{"compound": "SrPbRu2O6", "space_group": "I-42m", "system": "-0.5% equibiaxial strain in (110)", "method": "MACE-MPA-0 (machine-learned potential)", "atomic volume [A^3/atom]": 12.7}
{"compound": "IrAsF", "space_group": "P3m1", "system": "under 2 GPa pressure", "method": "rev-vdW-DF2", "atomic volume [A^3/atom]": 15.9}
{"compound": "Ba2InNbO6", "space_group": "Amm2", "method": "SevenNet-0 (machine-learned potential)", "atomic volume [A^3/atom]": 15.3}
{"compound": "Zn3InPAs2", "space_group": "P-6m2", "method": "r2SCAN meta-GGA", "atomic volume [A^3/atom]": 20.8}
{"compound": "ordered AlP0.5As0.5", "space_group": "P-4m2", "method": "PET-OMAD-S (machine-learned potential)", "atomic volume [A^3/atom]": 21.6}
{"compound": "IrCu2Ti", "space_group": "F-43m", "method": "DFT (PBEsol)", "atomic volume [A^3/atom]": 13.2}
{"compound": "InSb-I", "method": "r²SCAN+D3(BJ)-ATM+SOC", "atomic volume [A^3/atom]": 34.8, "experiment": "volume 34.12 Å³/atom (diffraction)"}
{"compound": "ZnSnO2", "space_group": "Pm", "method": "DFT (PBE)", "atomic volume [A^3/atom]": 16.1}
{"compound": "Sc2HfSiO7", "space_group": "Cm", "method": "SevenNet-l3i5 (machine-learned potential)", "atomic volume [A^3/atom]": 13.3}
{"compound": "L12 PdCu3", "space_group": "Pm-3m", "system": "-3% biaxial strain in the (001) plane", "method": "MEAM (force field)", "atomic volume [A^3/atom]": 11.8, "experiment": "unstrained PdCu3 (Pm-3m): volume 12.56 Å³/atom (diffraction)"}
{"compound": "ordered Sn0.25Ge0.25Si0.5O2", "space_group": "P3", "system": "+1.6% equibiaxial strain in (0001)", "method": "DFT (PBE)", "atomic volume [A^3/atom]": 18.8}
{"compound": "EuGaAl3", "space_group": "I-4m2", "system": "+1% equibiaxial strain in (001)", "method": "SevenNet-l3i5 (machine-learned potential)", "atomic volume [A^3/atom]": 21.7}
{"compound": "TiGeO4", "space_group": "Pmmm", "system": "-2% strain applied along the [100] axis", "method": "rigid-ion Morse (force field)", "atomic volume [A^3/atom]": 9.8}
{"compound": "IrCu6Al", "space_group": "R-3m", "method": "SevenNet-l3i5 (machine-learned potential)", "atomic volume [A^3/atom]": 12.6}
{"compound": "TaNb3O8", "space_group": "C2/m", "system": "at 15 GPa", "method": "MACE-MPA-0 (machine-learned potential)", "atomic volume [A^3/atom]": 11.4}
{"compound": "ScAlO3", "space_group": "R3c", "method": "r2SCAN meta-GGA", "atomic volume [A^3/atom]": 9.8, "experiment": "ScAlO3 (Pnma): volume 9.30 Å³/atom (diffraction)"}
{"compound": "CrTiZrN3", "space_group": "P3m1", "method": "DFT (PBE)", "atomic volume [A^3/atom]": 10.2}
{"compound": "ordered WSe1.25Te0.75", "space_group": "P3m1", "method": "PBE+D3(BJ)", "atomic volume [A^3/atom]": 21.4}
{"compound": "IrCoNiSi6", "space_group": "Imm2", "method": "DFT (PBE)", "atomic volume [A^3/atom]": 13.9}
{"compound": "hexagonal GaN", "system": "+1% equibiaxial strain in (0001)", "method": "SevenNet-l3i5 (machine-learned potential)", "atomic volume [A^3/atom]": 11.9, "experiment": "unstrained GaN (P63mc): volume 11.52 Å³/atom (diffraction)"}
{"compound": "In3AsSb2", "space_group": "P3m1", "method": "DFT (PBE)", "atomic volume [A^3/atom]": 34.7}
{"compound": "WSi2", "space_group": "Fm-3m", "method": "DFT (PBE)", "atomic volume [A^3/atom]": 17.1, "experiment": "WSi2 (I4/mmm): volume 13.48 Å³/atom (diffraction)"}
{"compound": "PdBi2", "space_group": "Pnnm", "method": "DFT (PBE)", "atomic volume [A^3/atom]": 28.0, "experiment": "PdBi2 (I4/mmm): volume 24.46 Å³/atom (diffraction)"}
{"compound": "Co2NiSi6", "space_group": "Fmmm", "method": "DFT (PBE)", "atomic volume [A^3/atom]": 12.9}